## wurtzite aluminum arsenide (P6<sub>3</sub>mc), at the lattice parameters of GaAs
PET-OMAD-S (machine-learned potential) results
elastic constant C<sub>44</sub>: 28.77 GPa
Poisson's ratio (Voigt–Reuss–Hill average): 0.292
longitudinal sound speed in the polycrystalline material: 5.653 km/s
aggregate shear-wave velocity V<sub>S</sub>: 3.063 km/s
Θ<sub>D</sub> (elastic): 359.3 K
experimental value: unstrained AlAs (F-43m): Poisson's ratio 0.27, longitudinal speed of sound 5.7 km/s (approximate, derived from GaAs/AlAs superlattice line frequencies with elastic model, along growth axis, Raman folded acoustic phonons); unstrained AlAs (cubic, F-43m): Debye temperature 417 K (300 K)

## Sb<sub>4</sub>TeSe (P-3m1), ε_[0001] = +0.75%, uniaxial
GGA-PBEsol results
remark: doubtful
density of states N(E) averaged over approximately E<sub>F</sub> ± 0.4 eV: 0.440 states/eV per atom

## Ti<sub>2</sub>ZrC<sub>3</sub> (I4/mmm), at the lattice parameters of Ti<sub>2</sub>VC<sub>3</sub>
GGA-PBEsol results
density of states N(E) averaged over approximately E<sub>F</sub> ± 0.2 eV: 0.127 states/eV per atom
orientationally averaged unscreened plasma frequency: 3.289 eV
in-plane Drude plasma frequency: 3.250 eV
unscreened plasma frequency along c: 3.366 eV
direction-averaged ρλ: 27.29 10⁻¹⁶ Ω m²
ab-plane ρ × λ: 28.48 10⁻¹⁶ Ω m²

## MnBiSbTe4, sheet, +2.4% biaxial strain in its plane
r2SCAN+rVV10 results
direction-averaged hole mass m<sub>h</sub> (harmonic mean): 0.302 mₑ
max. atomic spin moment m<sub>s</sub>: 4.378 Bohr magnetons

## lanthanum gallate (Imma), +1.5% equibiaxial strain in (010), other strain components zero
PET-MAD-S 1.6 (machine-learned potential) results
strain energy: 6.701 meV atom⁻¹
mean biaxial stress (tension positive): 5.863 GPa

## CoNi<sub>3</sub>Ag<sub>2</sub>Sn<sub>2</sub> (Pm)
GGA-PBE results
cell volume per atom: 15.1 Å³ per atom

## RuAl<sub>2</sub>N<sub>3</sub> (Pmmn)
MACE-MPA-0 (machine-learned potential) results
formation enthalpy: -0.55 eV/atom

## D022 TaAl3 (I4/mmm), -2% uniaxial strain along [110]
GGA-PBEsol results
frequency of the lowest Γ-point optical mode (negative values denote imaginary frequencies): 163.3 1/cm

## Hf<sub>2</sub>NS (P4/mmm)
GGA-PBE results
cell volume per atom: 14.5 Å³ per atom

## Cu<sub>2</sub>In (Amm2)
GGA-PBE results
calculated bandgap: 0.00 eV

## Rb<sub>2</sub>KAlF<sub>6</sub> (Fm-3m)
r²SCAN results
calculated density: 3.602 g/cm^3
mean nearest-neighbour (NN) spacing: 2.137 Å
lattice parameter a: 8.650 Å
average Al-site bond length (6 nearest neighbors): 1.815 Å
experimental value: density 3.554 g/cm³ (elpasolite, single crystal, 293 K, X-ray density, single-crystal X-ray diffraction), a = 8.689 Å (elpasolite (ordered double perovskite), single crystal, 293 K, single-crystal X-ray diffraction)

## Si6GeSn5 (Cm), +6.75% shear strain between [010] and [001]
LDA results
strain energy: 9.523 meV atom⁻¹
shear stress component: 1.715 GPa

## Ga<sub>2</sub>Sb<sub>2</sub>S<sub>3</sub>Te<sub>2</sub>Se, sheet
GGA-PBEsol results
remark: doubtful
effective mass of electrons: 0.75 mₑ

## WRuO4 (Cmmm)
PW91 results
calculated bandgap: 0.00 eV

## InGaSe<sub>2</sub>, sheet, in-plane ε<sub>xx</sub> = ε<sub>yy</sub> = +4%
HSE06 results
electron affinity (EA): 4.51 eV

## CrFeZnAl (P4mm)
SevenNet-0 (machine-learned potential) results
remark: without LO-TO splitting
ω<sub>max</sub>(Γ): 276 1/cm

## zinc silicate phase II
GGA-PBEsol results
calculated minimum direct energy gap: 2.797 eV
experimental value: Zn2SiO4 (willemite, R-3): band gap 5.4 eV

## fcc scandium dihydride, ε<sub>biax</sub> = +2% in the (001) plane
GGA-PBEsol results
calculated bandgap: 0.00 eV

## CaMgZn<sub>4</sub>As<sub>4</sub> (P2/m), ε<sub>biax</sub> = -3.6% in the (001) plane
PBEsol+D3(BJ) results
frequency of the lowest Γ-point optical mode (negative values denote imaginary frequencies): 57.31 1/cm

## Ni (Im-3m)
LDA results
net spin moment: 0.49 μB/atom
experimental value: Ni (bcc, Im-3m): saturation moment per atom 0.52 μB (film under 3.5 nm thick on GaAs(001))

## Mg<sub>3</sub>Zn<sub>5</sub>O<sub>8</sub> (Pm), Pm site ordering, fraction of unlike pairs = 46%
rigid-ion Morse (force field) results
relative energy vs. the Pm ordering with 42% heteroatomic pairs: 0.382 meV atom⁻¹

## LiBSiSe4 (I-4)
SevenNet-l3i5 (machine-learned potential) results
compression modulus: 30 GPa

## lanthanum aluminate (Imma), under an applied pressure of 9 GPa
LDA results
lattice parameter a: 5.230 Å
cell parameter along the b axis: 7.389 Å
length of lattice vector c: 5.245 Å
calculated density: 7.010 g/cm^3
mean nearest-neighbour (NN) spacing: 1.977 Å
experimental value: LaAlO3 (pseudocubic perovskite, R-3c) at ambient pressure: density 6.51 g/cm³ (single crystal, 298 K)

## AlCdInO4 (R3m)
r²SCAN results
formation enthalpy: -2.12 eV/atom

## ZrHfO<sub>4</sub> (Pnc2), at the lattice parameters of ZrTiO<sub>4</sub>
GGA-PBEsol results
frequency of the lowest Γ-point optical mode (negative values denote imaginary frequencies): -104.7 1/cm
average high-frequency dielectric constant: 5.049
directionally averaged long-wavelength refractive index: 2.247

## Co3Ni3Sn4S4 (Cm)
PET-OMat-S (machine-learned potential) results
cell volume per atom: 16.2 Å³ per atom

## WMoAl<sub>10</sub> (P312)
EAM (force field) results
remark: without LO-TO splitting
ω<sub>max</sub>(Γ): 280 1/cm

## Rb<sub>2</sub>NaCrF<sub>6</sub> (Fm-3m)
r²SCAN results
max. atomic spin moment m<sub>s</sub>: 2.860 Bohr magnetons

## LiAg<sub>2</sub>Ge (Fm-3m)
GGA-PBE results
density of states N(E) averaged over approximately E<sub>F</sub> ± 0.2 eV: 0.254 states/eV per atom
average electron speed at the Fermi level: 9.853 10⁵ m/s

## sodium hydroxide (R3m)
AM05 results
calculated minimum direct energy gap: 3.422 eV

## tetragonal cesium superoxide
GGA-PBE results
density of states N(E) averaged over approximately E<sub>F</sub> ± 0.2 eV: 2.241 states/eV per atom
average electron speed at the Fermi level: 0.839 10⁵ m/s

## Cu<sub>2</sub>GaAlO<sub>4</sub> (P-3m1)
SevenNet-l3i5+D3(BJ) (machine-learned potential) results
formation enthalpy: -1.72 eV/atom